compound	symmetry	case	theory	remark	result	experiment
orthorhombic Cu2ZnSiSe4	Pmn21	Cl dopant on a Se site (site 3 of 3), 1 in every 16 substituted	HSE06	-	calculated largest energy gap near the Fermi level 1.552 eV; calculated energy separation between the highest filled and lowest empty states 0.000 eV	undoped Cu2ZnSiSe4 (orthorhombic, wurtzite-derived, Pmn21): band gap = 2.2 eV
cubic LiCl	F-43m	-	HSE06	-	calculated largest energy gap near the Fermi level 7.390 eV; calculated energy separation between the highest filled and lowest empty states 7.390 eV	LiCl (Fm-3m): band gap = 9.4 eV
Rb2MnSe2	Ibam	-	DD-r2SCANH	not the ground state	calculated largest energy gap near the Fermi level 3.341 eV; calculated energy separation between the highest filled and lowest empty states 3.341 eV; highest spin moment of any atom 4.519 μ_B	-
MgO2	Pa-3	B substituting for O, 12.5% B	LAK	-	calculated largest energy gap near the Fermi level 1.642 eV; calculated energy separation between the highest filled and lowest empty states 1.642 eV	MgO2 (Pa-3): optical gap = 4.41 eV (nanostructure, UV-Vis absorption)
orthorhombic PdCuGaO4	Imma	-	HSE06	-	calculated largest energy gap near the Fermi level 0.983 eV; calculated energy separation between the highest filled and lowest empty states 0.983 eV	-
monoclinic CaGa4O7	C2/c	Hg dopant on a Ga site (site 2 of 2), 1 in every 8 substituted	SOGGA11	-	calculated largest energy gap near the Fermi level 3.155 eV; calculated energy separation between the highest filled and lowest empty states 0.233 eV	-
Tl6SBr4	P4/mnc	Cd substituting for Tl (site 1 of 2), 1 in 24	HSE06	-	calculated largest energy gap near the Fermi level 0.943 eV; calculated energy separation between the highest filled and lowest empty states 0.855 eV; net magnetic moment of the simulation cell (spin only) 1 μ_B; highest spin moment of any atom 0.261 μ_B	-
orthorhombic NbVO5	Pnma	-	DD-PBE0	-	calculated largest energy gap near the Fermi level 3.652 eV; calculated energy separation between the highest filled and lowest empty states 3.652 eV	-
tetragonal In2AlAsSb2	I-4m2	neutral interstitial In, 30-atom supercell	r2SCAN+rVV10	-	calculated largest energy gap near the Fermi level 0.401 eV; calculated energy separation between the highest filled and lowest empty states 0.000 eV	-
orthorhombic MgZn2O3	Amm2	-	TASK	-	calculated largest energy gap near the Fermi level 2.729 eV; calculated energy separation between the highest filled and lowest empty states 2.729 eV	MgZn2O3 (alloy, P63mc): band gap = 3.99 eV (film, optical transmission)
Al4CN2O	I-42m	neutral N-on-C antisite, 40-atom cell	AM05	-	calculated largest energy gap near the Fermi level 1.911 eV; calculated energy separation between the highest filled and lowest empty states 0.000 eV	-
orthorhombic SrSnO3	Imma	Pt dopant on a Sn site, 1 in every 6 substituted	HSE06	-	calculated largest energy gap near the Fermi level 3.289 eV; calculated energy separation between the highest filled and lowest empty states 3.289 eV	undoped SrSnO3 (Pnma): band gap = 4.16 eV
tetragonal Fr4TlF5	I4	O dopant on a F site (5-fold site), 1 in every 15 substituted	r2SCAN+rVV10	-	calculated largest energy gap near the Fermi level 3.102 eV; calculated energy separation between the highest filled and lowest empty states 1.399 eV	-
triclinic ZnFePO5	P-1	-	HISS	-	calculated largest energy gap near the Fermi level 4.464 eV; calculated energy separation between the highest filled and lowest empty states 4.464 eV; highest spin moment of any atom 4.172 μ_B	-
monoclinic MgCdZn2O4	P2/m	neutral Cd-on-Mg antisite defect, 32-atom supercell	r2SCAN+D4	-	calculated largest energy gap near the Fermi level 1.127 eV; calculated energy separation between the highest filled and lowest empty states 1.127 eV	-
monoclinic Cd2HgTe3	Cm	neutral vacant Te site (site 1 of 6), 36-atom supercell	LDA	-	calculated largest energy gap near the Fermi level 0.692 eV; calculated energy separation between the highest filled and lowest empty states 0.692 eV	-
InGa3Se3S	-	neutral Ga-on-In antisite in a sheet, 32-atom cell	HSEsol	-	calculated largest energy gap near the Fermi level 2.603 eV; calculated energy separation between the highest filled and lowest empty states 2.603 eV	-
monoclinic SrCrF5	C2/c	-	SCAN+rVV10	-	calculated largest energy gap near the Fermi level 2.549 eV; calculated energy separation between the highest filled and lowest empty states 2.549 eV	-
orthorhombic Ge3Si13	Pmm2	neutral interstitial Li, 32-atom supercell	r2SCAN	-	calculated largest energy gap near the Fermi level 0.612 eV; calculated energy separation between the highest filled and lowest empty states 0.000 eV	-
orthorhombic CaH2F4	Fddd	-	LDA	-	calculated largest energy gap near the Fermi level 7.341 eV; calculated energy separation between the highest filled and lowest empty states 7.341 eV	-
monoclinic Na2In2SiS6	Cc	-	r2SCAN+rVV10	-	calculated largest energy gap near the Fermi level 2.826 eV; calculated energy separation between the highest filled and lowest empty states 2.826 eV	band gap = 3.27 eV (monoclinic)
monoclinic Ag2Zn2TeO6	C2/m	Ga dopant on a Zn site, 1 in every 8 substituted	HSE06	-	calculated largest energy gap near the Fermi level 1.804 eV; calculated energy separation between the highest filled and lowest empty states 0.000 eV	-
monoclinic Cd2Zn3S5	C2	Hg dopant on a Zn site (site 2 of 2), 1 in every 9 substituted	GLLB-SC	-	calculated largest energy gap near the Fermi level 2.643 eV; calculated energy separation between the highest filled and lowest empty states 2.643 eV	-
pyrochlore In2Si2O7	-	Cd dopant on an In site, 1 in every 8 substituted	HSE06	-	calculated largest energy gap near the Fermi level 3.374 eV; calculated energy separation between the highest filled and lowest empty states 0.000 eV; net magnetic moment of the simulation cell (spin only) 1 μ_B; highest spin moment of any atom 0.134 μ_B	-